Calculated properties

Compound  Space group  Functional  Remark  Result  measured
clinohedrite (CaZnSiO$_{4}$·H$_{2}$O)  -  PBE0  -  calculated least direct gap 6.30 eV; density 3.32 g/cm³; energy above competing phases 1 meV/atom  density = 3.3 g/cm³ (clinohedrite, single crystal)
Hg$_{2}$SnS$_{2}$Br$_{2}$  P2$_{1}$/c  HSE06  -  calculated least direct gap 2.84 eV  -
Ba$_{3}$InAs$_{3}$  Cmce  HSE06  -  calculated least direct gap 1.09 eV; calculated band gap with spin-orbit coupling 1.02 eV  -
CsLaCdSe$_{3}$  Cmcm  HSE06  -  calculated least direct gap 3.01 eV; calculated band gap with spin-orbit coupling 2.89 eV; density 4.91 g/cm³; energy above competing phases -11 meV/atom  -
Sr$_{3}$GeO$_{5}$  I4cm  HSE06  -  calculated least direct gap 4.45 eV; calculated band gap with spin-orbit coupling 4.45 eV  -
CuAu-ordered GaAlAs2  P-4m2  HSE06  -  calculated least direct gap 1.97 eV  -
C$_{4}$H$_{4}$O$_{3}$N$_{2}$  P2$_{1}$2$_{1}$2$_{1}$  HSE06  -  calculated least direct gap 4.38 eV  -
SrEr$_{2}$O$_{4}$  Pnma  HSE06  4f levels left out  calculated least direct gap 5.34 eV; calculated band gap with spin-orbit coupling 5.32 eV  -
BiInTe  Pnma  r2SCANh  -  calculated least direct gap 1.29 eV; density 6.92 g/cm³; energy above competing phases -10 meV/atom  -
Li2GeF6  P321  r²SCAN  -  calculated least direct gap 7.55 eV  -
CeMgN$_{2}$  R$\bar{3}$m  r²SCAN  -  calculated least direct gap 1.50 eV  -
ordered Cd$_{0.25}$Zn$_{0.75}$O  Pmn2$_{1}$  HSE06  -  calculated least direct gap 1.99 eV; calculated band gap with spin-orbit coupling 1.98 eV  Cd0.25Zn0.75O (alloy, P63mc): band gap = 2.46 eV (film, near-band-edge luminescence)